DFT results

We ran PBE+U on NaCoAsO4 (R-3, #148) and found that its volume per atom is 14 Å³/atom.

When YNbO4 (P2_1, #4) (-1% biaxial strain in the (001) plane) is calculated with TPSS, the volume per atom is 12 Å³/atom. In experiments on unstrained YNbO4 (C2/c), the volume is 12.36 Å³/atom (diffraction).

We ran DFT-PBE on AuCu3-type ScPd3 and found that its volume per atom is 16 Å³/atom. Measurements on it find a volume of 15.50 Å³/atom (diffraction).

When BaS2 (C2/c, #15) is calculated with DFT-PBE, the volume per atom is 30 Å³/atom. Experimentally, it has a volume of 29.04 Å³/atom (diffraction).

When KNbO3 (Amm2) (started as Pm) is calculated with DFT-PBEsol, the volume per atom is 13 Å³/atom. Experimentally, it has a volume of 12.94 Å³/atom (diffraction).

When Cs2PbSnI6 (P4/m, #83) (-3.6% biaxial strain in the (001) plane) is calculated with PET-OMat-S (machine-learned potential), the volume per atom is 47 Å³/atom.

When NbP (I4_1md, #109) is calculated with DFT-r2SCAN, the volume per atom is 16 Å³/atom.

When SiGe2C (P3m1, #156) is calculated with rev-vdW-DF2, the volume per atom is 17 Å³/atom.

When HfRhGe (P-62m, #189) (-1% uniaxial strain along [0001]) is calculated with DFT-r2SCAN, the volume per atom is 16 Å³/atom.

We ran DFT-r2SCAN on WAl (Cmme, #67) and found that its volume per atom is 16 Å³/atom.

When Ta2HfNbCo6Ge2 (P3m1, #156) is calculated with MACE-MPA-0 (machine-learned potential), the volume per atom is 13 Å³/atom.

When InGaO3 (Cm, #8) (+3.6% biaxial strain in the (001) plane) is calculated with PET-OMat-S+D3(BJ) (machine-learned potential), the volume per atom is 13 Å³/atom. When unstrained InGaO3 (P63/mmc) is measured, the volume is 11.42 Å³/atom (diffraction).

When TiSbSe2Te2 (Pm, #6) is calculated with DFT-PBE, the volume per atom is 30 Å³/atom.

When K2LiOs2O6 (R-3) is calculated with DFT-PBE, the volume per atom is 14 Å³/atom.

When Mg2Cd4S3Te3 (P3m1) is calculated with DFT-PBEsol, the volume per atom is 29 Å³/atom.

When AlAs is calculated with PET-OMAD-S+D3(BJ) (machine-learned potential), the volume per atom is 22 Å³/atom. Experimentally, AlAs (F-43m) has a volume of 22.67 Å³/atom (diffraction).

We ran DFT-PBEsol on Mn2HgTe3 (I-4m2) (remark: not the ground state) and found that its volume per atom is 32 Å³/atom.

When AuGaSSe (Cm) is calculated with r²SCAN+D3(BJ), the volume per atom is 22 Å³/atom.

When MgZnO2 (R-3m) is calculated with WC, the volume per atom is 10 Å³/atom.

We ran DFT-PBEsol on InGaP2 (P3m1) and found that its volume per atom is 23 Å³/atom.

We ran DFT-PBEsol on Si2N2O (Cmc21) (+1.2% biaxial strain in the (010) plane) and found that its volume per atom is 12 Å³/atom. In the lab, unstrained Si2N2O (Cmc21) shows a volume of 11.82 Å³/atom (diffraction).

When LiScBr4 (Cmmm, #65) is calculated with DFT (LDA), the volume per atom is 25 Å³/atom.

When CdHg4Se5 (I-4m2) is calculated with DFT-PBEsol, the volume per atom is 29 Å³/atom.

We ran DFT-PBEsol on ScInO3 (P6_3/mmc, #194) (+3% biaxial strain in the (10-10) plane) and found that its volume per atom is 13 Å³/atom.